Calculated properties

[r²SCAN] BK₃P₂ (C2/c, No. 15): volume = 29.0 A^3/atom; vs experimental value: volume 29.20 Å³/atom (diffraction)
[HSE] wolframite-type iron orthovanadate: highest magnetic moment on any atom = 3.93 μ_B, μ0M = 0.00 T, energetic preference for ferromagnetism over the lowest-lying alternative ordering = -23 meV per magnetic atom; vs experimental value: FeVO4 (P-1): ordered moment 4.51 μB (for Fe, the largest of three sites, along the ellipse's major axis, at 2 K, by neutron diffraction)
[r²SCAN] HgO₃Zn₂ (Fdd2, No. 43): volume = 13.4 A^3/atom
[r²SCAN] CoNi (0001) (R3̄m, No. 166): r²SCAN ΔE_ads(C) = 2.291 eV, CH₃ adsorption energy using the regularized-restored SCAN (r²SCAN) functional = 0.30 eV, r2SCAN adsorption energy of C relative to that of CH₃ = 1.99 eV